Computed values

ordered Mg₀.₅Zn₀.₅O (space group R3m), under 4 GPa pressure / AM05 (remark: without LO-TO splitting) / highest-frequency Γ mode without LO–TO splitting: 561 cm-1
LaYCN₂O₂ (space group P3m1), under 20 GPa pressure / HISS+SOC / frequency of the lowest Γ-point optical mode (negative values denote imaginary frequencies): 101.8 cm-1
zinc aluminate spinel, -3% biaxial strain parallel to (110) / MS-PBEl / strain energy: 23.19 meV atom⁻¹ / mean in-plane stress σ∥ (positive = tensile): -12.62 GPa
Li₂HgSiS₂Se₂ (space group C2) / DFT (PBEsol) / calculated minimum direct band gap: 1.656 eV
HfVW₂ (space group F4̄3m), at the lattice parameters of NbVW₂ / HSEsol / calculated energy band gap: 0.00 eV
GaPOS₃ (space group P1), uniaxial [001] strain of +2.4% / r2SCAN meta-GGA (remark: without LO-TO splitting) / highest-frequency Γ mode without LO–TO splitting: 981 cm-1
Ag4S3O3 (space group P1), at 2.5 GPa / MN15-L / calculated minimum direct band gap: 0.484 eV
YPdHgGe₂ (space group I4̄m2) / MACE-MPA-0 (machine-learned potential) / elastic modulus C11: 81.14 GPa / elastic modulus C12: 89.25 GPa / elastic modulus C13: 72.16 GPa / elastic modulus C33: 116.4 GPa / elastic modulus C44: -2.63 GPa
NbSi3CGe3 (space group Pmm2) / r2SCAN meta-GGA / V/N: 18.9 Å3/atom
BaCu₄P₂ (space group Cmmm) / r2SCAN meta-GGA (remark: without LO-TO splitting) / highest-frequency Γ mode without LO–TO splitting: 340 cm-1
ScCo2Pb (space group Fm-3m) / r2SCAN meta-GGA / DOS within ~0.2 eV of EF: 0.748 states/eV per atom / average electron speed at the Fermi level: 3.070 10⁵ m/s / DOS spin polarization near EF: -35.54 % / G_VRH: 66.81 GPa / E_VRH: 165.1 GPa / elastic modulus C11: 173.1 GPa
C₂Cl₄S₂ (space group P2₁/c) / DFT-LDA (remark: doubtful: it includes the strain energy of another functional's geometry) / ΔHf: -0.07 eV/atom
RbKO (space group F4̄3m) / HSE06 hybrid DFT / lattice parameter a: 6.605 Å / ρ: 3.241 g/cm³ / average nearest-neighbor distance: 2.860 Å
SiP (space group P-3m1), -0.5% biaxial strain in the (0001) plane / r²SCAN+D3(BJ) / lattice parameter a: 3.503 Å / lattice constant c: 7.642 Å / ρ: 2.416 g/cm³ / average nearest-neighbor distance: 2.250 Å / minimum distance from P to its nearest neighbors: 2.250 Å / longest P bond length in the first coordination shell: 2.250 Å [experimental value: unstrained SiP (Cmc21): density 2.4 g/cm³ (powder)]
HfTiIr6 (space group Fm-3m) / HSE06 hybrid DFT / DOS within ~0.4 eV of EF: 0.532 states/eV per atom / G_VRH: 202.8 GPa / E_VRH: 502.4 GPa / maximum zone-centre vibrational frequency of the computational cell: 222.8 cm-1 / alloy formation enthalpy from the Pm3̄m parent compounds TiIr₃ and HfIr₃: 19.41 meV atom⁻¹ / Poisson's ratio νH in the Hill approximation: 0.238
Hf₂RhAu (space group P4/mmm), at the lattice parameters of Hf₂RhZn / HSE06 hybrid DFT / calculated energy band gap: 0.00 eV
Mg4LaY (space group F-43m) / MS-PBEl / calculated energy band gap: 0.00 eV
Ga₂In₂TeS₃Se₂ (space group P1) / GW (G0W0@r²SCAN) / calculated minimum direct band gap: 2.376 eV
Ag₁₀PtAu (space group Fmmm) / optB88-vdW / calculated energy band gap: 0.00 eV
Lu₂CN₂O₂ (space group P6₃/mmc), at the lattice parameters of Y₂CN₂O₂ / WC / calculated minimum direct band gap: 3.701 eV
TiNb₂Si₆ (space group C222) / r²SCAN+SOC / V/N: 14.4 Å3/atom
TaGeSi (space group P4/mmm) / r2SCAN meta-GGA / ΔHf: -0.24 eV/atom
CuAu-ordered copper aluminum selenide / r2SCAN meta-GGA / V/N: 21.6 Å3/atom [experimental value: CuAlSe2 (I-42d): volume 21.54 Å³/atom (diffraction)]
Zr₅NbC₂N₄ (space group Amm2) / MACE-MPA-0 (machine-learned potential) / G_VRH: 86.16 GPa / E_VRH: 227.5 GPa / Poisson's ratio νH in the Hill approximation: 0.320 / isotropic aggregate VP: 7.058 km s⁻¹ / S-wave velocity of the polycrystalline material: 3.630 km s⁻¹ / Debye temperature from elastic constants: 510.6 K